Crystal & Space group & Case & Method & Result & lab value \\
\hline
cubic Sr$_2$CrVO$_6$ & Fm$\bar{3}$m, cubic & double counting: following, kelvin: 600 & PBEsol+DMFT at 600 K, paramagnetic & PM-phase electronic gap within DMFT 1.7 eV; max. long-lived local moment m$_z$ (DMFT, PM phase) 2.8 μB; largest equal-time local moment ⟨m_z²⟩^(1/2) from dynamical mean-field theory (DMFT) 3.01 μB & - \\
orthorhombic V$_3$Cr$_2$C$_4$ & Cmcm, orthorhombic & - & PBE & magnetic moment 0.00 μ_B/atom & - \\
kotulskite (PdTe) & - & - & r2SCAN & V/N 21.7 Å^3/atom & volume = 21.17 Å³/atom (diffraction) \\
Mg2CoNi3 & P63/mmc & - & PBE & V/N 13.2 Å^3/atom & - \\
monoclinic NaFeCr$_2$O$_8$ & C2/m, monoclinic & - & PBE & largest atom-resolved magnetic moment 3.61 μB; magnetisation μ$_{0M}$ 0.00 T; E(lowest non-FM order) − E(FM) -42 meV per magnetic atom & - \\
Mg2MnWO6 & R3 & - & r²SCAN+U & V/N 10.9 Å^3/atom & - \\
tetragonal Na$_2$LuBiO$_4$ & I$\bar{4}$m2, tetragonal & - & HSE06 & calculated VBM–CBM gap 2.59 eV & - \\
tetragonal CeScAs & I4/mmm, tetragonal & - & r2SCAN & crystal density 5.87 g/cm^3; decomposition energy (negative if stable) 26 meV per atom; cohesive energy E$_c$ 4.77 eV atom⁻¹; electronic density of states at the Fermi level N(E$_F$) 0.74 per eV per atom & - \\
orthorhombic Ni$_2$SiO$_4$ & Pnma, orthorhombic & - & r²SCAN+U & crystal density 4.89 g/cm^3; decomposition energy (negative if stable) -8 meV per atom & density = 4.921 g/cm³ (olivine, from X-ray cell) \\
beta-PdCl$_2$ & - & - & r²SCAN+rVV10 & crystal density 4.30 g/cm^3; decomposition energy (negative if stable) 5 meV per atom; cohesive energy E$_c$ 3.06 eV atom⁻¹ & PdCl2 (phase not stated): density = 4 g/cm³ (291 K), cohesive energy = 2.83 eV per atom (heats of formation) \\
LiScSi$_2$O$_6$ pyroxene & C2/c, monoclinic & - & r2SCAN & K$_0$ 112 GPa & bulk modulus = 111 GPa (clinopyroxene HT-C2/c) \\
monoclinic RbMo3F6 & C2/m & - & r²SCAN+U & V/N 20.4 Å^3/atom & - \\